| compound | symmetry | case | functional | remark | calculated direct band gap [eV] | expt. |
|---|---|---|---|---|---|---|
| orthorhombic YFO | - | - | PBE | - | 0.58 | band gap = 2.6 eV |
| Na2WO4 | Fd-3m | - | vdW-DF-cx | - | 5.10 | - |
| lithium tungsten oxide-I | - | - | HSE06 | - | 6.95 | - |
| Tl4CdI6 | P4/mnc | on the r2SCAN+rVV10 structure | evGW0 | - | 3.43 | band gap = 2.8 eV |
| Sm<sub>2</sub>Ti<sub>2</sub>O<sub>5</sub>S<sub>2</sub> | I4/mmm | - | revPBE | 4f levels left out | 0.90 | band gap = 2.0 eV |
| AgInTe<sub>2</sub> (silver indium ditelluride) | I-42d | based on the r²SCAN-rVV10 crystal structure | r2SCANh | - | 1.07 | smallest direct gap = 1.12 eV (300 K, absorption) |
| cubic double perovskite barium magnesium tungstate | - | geometry optimized with r2SCAN | LC-ωPBE | - | 9.85 | - |
| Bi<sub>6</sub>Cu<sub>3</sub>S<sub>10</sub>I | Pnma | - | B3LYP | it relaxed far from the starting structure | 1.62 | - |
| alpha-BeH2 | Ibam | - | optB88-vdW | - | 5.78 | - |
| Hg<sub>3</sub>AsS<sub>4</sub>Br | P6<sub>3</sub>mc | geometry optimized with r2SCAN | G0W0 from PBE | - | 2.69 | - |
| Zn2MoO4(SeO3) | P21 | on the r2SCAN structure | G0W0 from r2SCAN | - | 6.22 | - |
| HoNiSb | F-43m | geometry optimized with r2SCAN | an optimally tuned hybrid | 4f levels left out | 1.48 | - |
| CsVO<sub>3</sub> (caesium metavanadate) | Pbcm | - | rev-vdW-DF2 | - | 3.06 | - |
| KFeO<sub>2</sub> (potassium monoferrite) | Pbca | - | HSEsol | - | 4.70 | - |
| LiBaB<sub>9</sub>O<sub>15</sub> | R-3c | geometry optimized with r2SCAN | an optimally tuned hybrid with spin-orbit coupling | - | 9.62 | - |
| tetragonal PbTiO3 | P4mm | on the r2SCAN structure | GLLB-SC | - | 4.24 | - |
| Ba<sub>3</sub>P<sub>3</sub>O<sub>10</sub>Cl | Pca2<sub>1</sub> | - | r2SCANh | - | 6.89 | - |
| Rb<sub>2</sub>AgVS<sub>4</sub> | Fddd | - | PBE | - | 1.48 | - |
| Tl<sub>3</sub>AsS<sub>4</sub> | Pnma | - | HSEsol | - | 2.27 | band gap = 1.8 eV |
| defect chalcopyrite ZnGa2Se4 | I-4 | on the r2SCAN structure | r2SCAN with spin-orbit coupling | - | 1.91 | band gap = 2.2 eV (defect chalcopyrite, 298 K, approximate) |
| LiSrAl<sub>3</sub>N<sub>4</sub> (strontium lithium aluminum nitride) | P-1 | - | B3LYP | - | 4.83 | - |
| Ag<sub>8</sub>GeS<sub>6</sub> | Pna2<sub>1</sub> | geometry optimized with r2SCAN | mTASK | - | 1.61 | band gap = 1.4 eV (single crystal) |
| Tl<sub>6</sub>SeI<sub>4</sub> (thallium selenide iodide) | P4/mnc | based on the r²SCAN-rVV10 crystal structure | an optimally tuned hybrid with spin-orbit coupling | - | 1.91 | optical gap = 1.86 eV (at an unstated temperature) |
| LiGaS<sub>2</sub> (lithium gallium sulfide) | Pna2<sub>1</sub> | geometry optimized with r2SCAN | LC-ωPBE | - | 9.28 | band gap = 4.15 eV (orthorhombic Pna21, single crystal, optical absorption) |